First-principles data

When ordered InP0.25As0.75 (Cm) is calculated with DFT-r2SCAN, the lattice parameter along the a axis is 14.84 Å, the cell parameter along the b axis is 8.566 Å, the unit-cell edge length c is 7.418 Å and the angle β between the conventional lattice vectors a and c is 109.5 °.
We ran optB86b-vdW+U on the point defect Cu_Zn (site 3 of 4) in MgO3Zn2 (P3m1) (25% Cu doping) (remark: doubtful) and found that its net spin magnetic moment per cell is 1 μ_B and its maximum atom-resolved spin moment is 0.578 μ_B.
When β-Cl2Mg is calculated with PET-OMAD-S+D3(BJ) (machine-learned potential), the compression modulus is 32 GPa.
We ran PBE+D3(BJ) on the (10-10) surface of wurtzite ZnTe (P63mc) (3.7 Å film) and found that its E_vac − E_CBM is 2.59 eV. In experiments on ZnTe (F-43m), the electron affinity is 3.53 eV.